First-principles data

NbTaN2 [#7]
functional: LDA (VWN)
remark: doubtful: it includes the strain energy of another functional's geometry
enthalpy of mixing ΔH_mix from the I41md end members NbN and TaN: -2.651 meV per atom

MgV2O6 [C2/m]
functional: r²SCAN
E_form: -2.66 eV atom⁻¹
lab value: formation enthalpy -2.534 eV/atom (298 K, Kubaschewski's thermochemical tables)

beta-Si3N4 [P63/m], C substituting for N (site 2 of 2), 1 in 24
functional: GGA-PBE
substitutional energy: 3.34 eV

SnPb(11-20) [#166], film thickness 6.8 Å
functional: GGA-PBEsol
specific surface energy: 0.34 J m⁻²

Pd2GeSi(100) [#31], film thickness 3.4 Å
functional: r²SCAN
DOS within ~0.2 eV of EF: 0.388 states/eV per atom

rh-diindium trioxide, Ga_In, 1 in every 12 substituted
functional: AM05
remark: doubtful: it includes the strain energy of another functional's geometry
substitutional energy: -0.42 eV

HfSe [#187]
functional: DFT-LDA
DOS within ~0.2 eV of EF: 0.099 states/eV per atom

rocksalt lutetium monobismuthide(001) [#225], film thickness 15.5 Å
functional: GGA-PBEsol
work function Φ: 4.06 eV

B2 PtAl [Pm-3m]
functional: WC
DOS within ~0.2 eV of EF: 0.345 states/eV per atom

Hg3Zn3Se3Te2S [P31m]
functional: Stillinger-Weber (force field)
G_Hill: 23.56 GPa
VRH Young's modulus: 62.63 GPa
largest normal-mode wavenumber at the simulation cell's Brillouin-zone center: 407.4 cm^-1
enthalpy of mixing ΔH_mix from the P3m1 end members HgZnSeTe and HgZnSeS: -6.621 meV per atom
νH: 0.329
polycrystalline P-wave velocity: 3.671 km/s

Si7C [#2], N_C, 1 in every 4 substituted
functional: WC
remark: doubtful: it includes the strain energy of another functional's geometry
substitutional energy: -1.21 eV

Hf2S2SeTe [#156], Zr_Hf (6-fold site), 1 in every 8 substituted
functional: r²SCAN
remark: doubtful: it includes the strain energy of another functional's geometry
substitutional energy: -0.06 eV